MACE-MPA-0 (machine-learned potential) run on HfWO4 (P21/c), +0.5% [010] uniaxial strain finished: volume per atom = 12.6 Å3/atom
DFT (PBE) run on V2Se5 (I4/mmm), under 2 GPa finished: volume per atom = 33.2 Å3/atom
PET-OMat-S (machine-learned potential) run on MgMnSb2 (P4/nmm) finished: volume per atom = 22.1 Å3/atom
r2SCAN meta-GGA run on B2 LaHg finished: volume per atom = 29.9 Å3/atom [experiment: volume = 28.85 Å³/atom (diffraction)]